CaSn4Se5 (calcium tin selenide) in Immm, orthorhombic by HSE06 (remark: doubtful: the k-points may have missed a band edge, or a crossing of bands) => theoretical largest energy gap near the Fermi level 0.548 eV, theoretical occupied-unoccupied gap 0.548 eV
GaB4As5 in Cm, Al substituting for Ga, 1 in 5 by DD-r²SCANH => theoretical largest energy gap near the Fermi level 1.133 eV, theoretical occupied-unoccupied gap 1.133 eV
Na3ScF6 (sodium hexafluoroscandate) in P21/c, monoclinic, titanium on the scandium site, 1 out of 4 by HSE06 => theoretical largest energy gap near the Fermi level 5.115 eV, theoretical occupied-unoccupied gap 3.418 eV, net spin magnetisation per cell 1 μ_B, highest spin magnetic moment among all atomic sites 0.781 μ_B
2H-tungsten telluride, bismuth on the tellurium site, 1 out of 16 by LDA => theoretical largest energy gap near the Fermi level 0.661 eV, theoretical occupied-unoccupied gap 0.000 eV [measured: WTe2 (1T' monolayer, Pmn21): band gap 0.06 eV (monolayer, film, ARPES)]